crystal & symmetry & system & observed & functional & remark & result \\
\hline
RbGeON(010) slab & Ima2, No. 46 & - & - & DFT (r2SCAN) & - & E$_{surf}$ 0.71 J m⁻² \\
SrB$_{5}$C$_{2}$N$_{2}$H$_{3}$ & Cmc2$_{1}$, No. 36 & - & - & evGW0 & - & calculated E$_{g}$ 3.12 eV \\
Cr8MnNi3 & C2/m & (001) surface & - & DFT (r2SCAN) & - & electron work function 4.20 eV \\
Rb2WO4 & I4/mmm & - & - & DFT (r2SCAN) & - & ρ 6.22 g/cm^3; E$_{coh}$ per atom 5.20 eV/atom \\
CsGaTe$_{2}$(130) slab & C2/c, No. 15 & - & - & r2SCAN+rVV10 & - & E$_{surf}$ 0.21 J m⁻² \\
Ba24LaO25 & I4/m & - & - & DFT (r2SCAN) & - & reaction energy for sulfidation by H$_{2}$S -1.55 eV per H₂S \\
Na2La2AlV2O10 & I4/mmm & - & - & DFT (r2SCAN) & - & compression modulus 145 GPa \\
CaYScO$_{4}$ & Pnma, No. 62 & - & - & hybrid DFT (HSE06) & - & calculated direct gap E$_{g}$^dir 5.16 eV; calculated E$_{g}$ (with SOC) 5.15 eV \\
PdAg2F & R3m & - & - & DFT (r2SCAN) & - & average volume per atom 14.8 Å3/atom \\
Cs6AlSb3 & P63/mmc & - & - & r2SCAN+rVV10 & - & modulus of rigidity 9 GPa; Young's modulus E 22 GPa \\
ZrP$_{2}$ & C2/m, No. 12 & - & ZrP2 (Pnma): volume = 16.69 Å³/atom (diffraction) & DFT (r2SCAN) & - & average volume per atom 18.0 Å3/atom \\
InNbMoO$_{7}$ & P-3, No. 147 & - & - & r2SCAN+rVV10 & - & ρ 4.99 g/cm^3; energy relative to competing phases 89 meV per atom; E$_{coh}$ per atom 5.82 eV/atom \\
Li$_{3}$TaSe$_{4}$ & C2/c, No. 15 & - & - & r2SCAN+rVV10 & - & ρ 5.48 g/cm^3; energy relative to competing phases -19 meV per atom; E$_{coh}$ per atom 4.17 eV/atom \\
Cs$_{3}$Ir$_{4}$P$_{4}$ & I4/mmm, No. 139 & - & - & r2SCAN+rVV10 & - & average volume per atom 27.1 Å3/atom \\
Cs$_{2}$HfS$_{3}$ & Cmcm, No. 63 & - & - & hybrid DFT (HSE06) & - & calculated E$_{g}$ 2.93 eV \\
orthorhombic-I ZrO$_{2}$ & - & - & ZrO2 (monoclinic, P21/c): smallest direct gap = 5.3 eV (electron energy loss spectroscopy) & hybrid DFT (HSE06) & - & calculated direct gap E$_{g}$^dir 5.52 eV \\
SnO$_{2}$ & Pbca, No. 61 & - & SnO2 (P42/mnm): volume = 11.92 Å³/atom (diffraction) & r2SCAN+rVV10 & - & average volume per atom 12.5 Å3/atom \\
Cu$_{16}$Cd$_{8}$RuSi$_{7}$Te$_{8}$S$_{24}$ & Cm, No. 8 & - & - & r2SCANh & - & average volume per atom 21.1 Å3/atom \\
HfTaV$_{2}$ReOs & Cm, No. 8 & - & - & DFT (r2SCAN) & - & magnetic moment 0.00 μB/atom \\
Ba$_{2}$BiAlO$_{6}$ & P-3m1, No. 164 & - & - & DFT (r2SCAN) & - & compression modulus 131 GPa \\
Rb$_{4}$Nb$_{4}$SbO$_{6}$(B$_{2}$O$_{5}$)$_{3}$(BO$_{3}$) & P1, No. 1 & - & - & hybrid DFT (HSE06) & - & calculated E$_{g}$ 4.52 eV \\
Sc$_{3}$Rh$_{4}$Al(11-20) slab & R-3m, No. 166 & - & - & DFT (r2SCAN) & - & electron work function 4.08 eV \\
Ba3Ca3IrGa2 & P-62m & - & - & DFT (r2SCAN) & - & formation energy -0.28 eV/atom \\
Cu$_{3}$TaTe$_{4}$(100) slab & P-43m, No. 215 & - & - & DFT (r2SCAN) & may be polar & E$_{surf}$ 0.53 J m⁻² \\
MgB12 & Fm-3m & - & - & r2SCAN+rVV10 & - & average volume per atom 7.8 Å3/atom \\
PdPtGe$_{2}$ & P2$_{1}$/m, No. 11 & - & - & DFT (r2SCAN) & - & modulus of rigidity 60 GPa; Young's modulus E 158 GPa \\
Sc$_{2}$Ge$_{3}$Br$_{6}$Cl$_{6}$ & P-31m, No. 162 & - & - & hybrid DFT (HSE06) & - & calculated E$_{g}$ 2.93 eV \\
Sc2HfPt3SnSb2 & I-4m2 & (001) surface & - & r2SCAN+rVV10 & - & semi-local DFT ionization potential (IP) 4.19 eV; electron affinity χ from a semilocal functional 3.38 eV \\
Hf3NiSb7 & Pnma & compare: mixture & - & BEEF-vdW against the same mixture relaxed again & - & BEEF-vdW decomposition energy ΔE$_{d}$ (compound minus competing-phase mixture) 26 meV per atom \\
Ba2As7Br & P21/m & interstitial H & - & the study of a defect (r2SCAN, against HSE06's band edges) & - & defect formation energy at mid-gap under the most favorable growth conditions 1.47 eV; defect formation energy of interstitial hydrogen in the +1 charge state for E$_{F}$ at the top of the valence band 0.77 eV \\
BaNbCN & P4/nmm, No. 129 & - & - & DFT (r2SCAN) & - & average volume per atom 18.2 Å3/atom \\
Ca4HfTi3O12 & P21/c & - & - & hybrid DFT (HSE06) & - & average volume per atom 11.5 Å3/atom \\